At the DFT (PBEsol) level, SrBaCdPbTe4 [P-1] (remark: doubtful: the cell and its end members may not have kept one structure) shows an alloy formation enthalpy from the P2/m parent compounds SrBa2PbTe4 and SrCd2PbTe4 of 55.52 meV/atom.
According to r2SCAN+SOC, the Ta2Pd3(110) surface [I4/mmm] (7.9 Å thick) has an electron work function of 4.39 eV.
According to DFT (PBEsol), the (0001) surface of Rh2In3 [P-3m1] (10.9 Å film) has an electron work function of 4.38 eV.
At the DFT (r2SCAN) level, the ScRhAs(10-10) surface [P-62m] (17.0 Å thick) shows a surface energy σ of 1.65 J/m2.
According to DFT (PBEsol), a (100) film of NbNi8 (about 11 Å thick ({110} on the underlying cubic axes), with Co for the outermost Ni) has an electron work function of 4.65 eV.
According to DFT (r2SCAN), distrontium cuprate (Sr2CuO3) [Immm] has an average DOS within approximately ±0.4 eV of the Fermi level of 0.123 states/eV per atom.
According to SG4, the AgCu2(11-20) surface [P-3m1] (6.7 Å thick) has an electron work function of 4.20 eV.
According to PBEsol+DMFT, the Ti3In(110) surface [Fm-3m] (9.3 Å thick) (remark: doubtful: the cells may differ in a second way, such as a distortion that only some of them made, so their differences needn't come from the stated change) has a quasiparticle mass renormalisation of 1.531.
At the DFT (r2SCAN) level, Heusler MnRu2Sn (remark: not the ground state) shows an average DOS within approximately ±0.2 eV of the Fermi level of 0.788 states/eV per atom, an average Fermi velocity of 3.091 10⁵ m/s, a DOS spin polarization near EF of 83.83 % and a maximum local spin moment of 3.607 μB. In the lab, it shows an ordered moment of 3.4 μB (for Mn, 15 K, neutron powder diffraction).
According to hybrid DFT (HSE06), vanadium-site Gd in zircon lutetium orthovanadate (1 out of 6) has a calculated energy gap between occupied and unoccupied states of 1.566 eV, a net spin magnetisation per cell of 5 μB and a maximum local spin moment of 6.615 μB.
According to r2SCAN+SOC, a neutral Ge self-interstitial in Ti4GeC2P [P-6m2] (32-atom simulation cell, with respect to the elemental phases) (remark: doubtful: it includes the strain energy of another functional's geometry) has a defect formation energy of 2.88 eV.
At the hybrid DFT (HSE06) level, the Au4Si(110) surface [I-42m] (15.9 Å thick) shows an electron work function of 4.38 eV.
At the PET-OMat-S (machine-learned potential) level, the (110) surface of HfTi2V2N5 [I4/mmm] (6.3 Å film) shows a surface energy σ of 0.96 J/m2.
According to PET-OMat-S (machine-learned potential), vanadium (V) [Fd-3m] has a cell volume per atom of 13.9 Å3/atom. Experimentally, V (Im-3m) has a volume of 13.83 Å³/atom (diffraction).
At the DFT (LDA) level, a thin (100)-oriented layer of V3Ga2 (roughly 10 angstroms thick) shows an electron work function of 4.63 eV.
According to TM, Hf6RuIn2 [P-62m] has an average DOS within approximately ±0.4 eV of the Fermi level of 1.014 states/eV per atom.
At the DFT (PBEsol) level, Ge-site Sb in Ge2SnTe4 [P-1] (1 out of 10) shows an average DOS within approximately ±0.4 eV of the Fermi level of 0.400 states/eV per atom.
According to vdW-DF, Hf3Ti5Co4Au4 [Cm] has a calculated band gap Eg of 0.00 eV.
At the DFT (r2SCAN) level, LaCoIr [Imma] shows a formation energy of -0.34 eV per atom.
At the DFT (PBEsol) level, the Ru3CoNi2(010) surface [Cm] (6.5 Å thick) shows a net magnetic moment μ of 0.32 μB per atom.
At the hybrid DFT (HSE06) level, the (100) surface of HfGe2 [Cmcm] (5.7 Å film) shows an average DOS within approximately ±0.2 eV of the Fermi level of 0.597 states/eV per atom.
According to DFT (LDA), W-site Bi (site 1 of 3) in Ta3W3Mo [Cm] (1 out of 12) (remark: doubtful: it includes the strain energy of another functional's geometry) has a substitution energy E_sub of 3.39 eV.
According to GFN1-xTB (tight binding), In4Ga4N7As [Pm] has a Voigt–Reuss–Hill shear modulus of 28.17 GPa, an aggregate Young's modulus Y (VRH) of 75.70 GPa, a Poisson's ratio (Voigt–Reuss–Hill average) of 0.344 and an empirical Vickers hardness estimate of 4.253 GPa.
According to r2SCAN+D3(BJ)-ATM, the (100) surface of In6P5As [C2] (6.3 Å film) has a calculated min. direct gap of 0.819 eV.